DFT results

PBE predicts that HfTi2N3 [P-3m1, #164] has a unit-cell edge length a of 3.094 angstrom and a c-axis lattice parameter of 7.483 angstrom.

PBEsol gives a sheet of WMoSe4 a CBM depth below vacuum of 3.71 eV.

PBEsol predicts that a neutral Ge vacancy (site 2 of 2) in Zr3Ge3N8 [C2] (28-atom cell, from the pure elements) (remark: doubtful: it includes the strain energy of another functional's geometry) has a defect formation enthalpy ΔHf of 4.81 eV.

SevenNet-0 (machine-learned potential) gives NbPSe [Immm, #71] a volume of 18.2 Å^3/atom. When it is measured, the volume is 17.15 Å³/atom (diffraction).

PW91 gives Cu3BrI2 [Imm2, #44] an electron band mass of 0.12 m_e.

PBE gives a bromine atom occupying a selenium lattice site (next to 3 W) in WMo3Se2Te6 [P3m1, #156] (1/6 substitution) (remark: doubtful) a total spin moment ms of the cell of 0.000 μB and a max. atomic spin moment ms of 0.000 μB.

PBEsol gives a neutral C-on-Si antisite in 2H-SiC [P63mc] (under -0.75% of biaxial strain in the (0001) plane, 36-atom cell) an average outward displacement of the defect's nearest neighbors of -0.217 angstrom and a largest displacement magnitude among host-lattice atoms of 0.219 angstrom.

Stillinger-Weber (force field) predicts that Zn3CdS2SeTe [Cm] has a Hill-averaged shear modulus GH of 33.92 GPa, an isotropic Young's modulus in the Voigt–Reuss–Hill (VRH) scheme of 88.53 GPa, a highest Γ-point phonon frequency of the simulation cell of 422.2 cm^-1, a mixing enthalpy with respect to Pm Cd4S2SeTe and Pm Zn4S2SeTe of 11.74 meV atom⁻¹, a Hill-averaged Poisson ratio of 0.305 and a longitudinal sound speed in the polycrystalline material of 4.906 km s⁻¹.

LDA predicts that InAlS3 (10-10) [P63/mmc, #194] (slab thickness = 13.5 Å) has an average nearest-neighbor distance of 2.378 angstrom, a film thickness (nucleus to nucleus) of 12.73 angstrom and a minimum nearest-neighbour distance of 2.222 angstrom.

SCAN predicts that Pb3Si3N8 [C2] has a calculated band-gap energy of 0.00 eV.

PBE+D3 gives ordered Ge0.5Si0.5O2 (0 0 1) [P21, #4] (slab thickness = 7.0 Å) a CBM depth below vacuum of 5.05 eV.

LDA predicts that CdSn5O6 [Pm, #6] has an average DOS within approximately ±0.4 eV of the Fermi level of 0.103 states/eV per atom.

LDA gives a free-standing 2D crystal of TiSeTe [R3m, #160] (1L) (remark: doubtful) an IP of 5.55 eV.

PBEsol gives SnGeSi (0 1 0) [Cm, #8] (d_slab = 6.3 Å, hydrogen termination) a CBM depth below vacuum of 3.27 eV.

MACE-MPA-0+D3(BJ) (machine-learned potential) gives AlSb [F-43m] a volume of 28.9 Å^3/atom. Experimentally, it has a volume of 28.86 Å³/atom (diffraction).

MACE-MPA-0+D3(BJ) (machine-learned potential) gives a free-standing 2D crystal of beta-lead(II) oxide (1L) a cleaving energy of 0.44 J/m^2.

MACE-MPA-0 (machine-learned potential) gives cristobalite-type germanium dioxide [P41212, #92] a C44 of 40.77 GPa.

PBE+D3(BJ) predicts that BiScTe3 [Cm] has a calculated band-gap energy of 0.46 eV.

PBE+rVV10L predicts that TaTiP2 [P4/mmm] has an average DOS within approximately ±0.4 eV of the Fermi level of 0.605 states/eV per atom.

PBEsol gives dhcp aluminum (0001) [P63/mmc, #194] (slab thickness = 7.1 Å) a calculated band-gap energy of 0.00 eV. Experiment gives bulk Al (Fm-3m) a band gap of 0 eV (a metal, no gap).

rev-vdW-DF2 predicts that ordered NbAs0.5P0.5 [Imm2, #44] has a calculated band-gap energy of 0.00 eV.

PBE gives a substitutional copper dopant in platinum (1/27 substitution) a unit-cell edge length a of 3.957 angstrom, an avg. dopant–NN distance (12 neighbors) of 2.765 angstrom and a ΔV_atom/V_atom of -0.775 %.

RPBE predicts that ZrTiNiSi3 (0 1 0) [Amm2, #38] (slab thickness = 3.7 Å) (remark: doubtful: it includes the strain energy of another functional's geometry) has an E_surf of 1.52 J/m^2.

HSE06@PBE gives InS [R3m] a calculated band-gap energy of 1.32 eV. In the lab, InS (Pnnm) shows a band gap of 1.9 eV (single crystal, 300 K, optical measurements).